First-principles data

Compound  Symmetry  Case  Theory  Remark  Result  expt.
L12 Fe3Ga  Pm-3m  +1.5% uniaxial strain along [111]  r2SCAN  -  volume 12.3 Å^3/atom  unstrained Fe3Ga (Pm-3m): volume 12.45 Å³/atom (diffraction)
BaPtO3  P6322  -  r2SCAN+D3(BJ)  doubtful  electron effective mass m* 1.78 m₀  -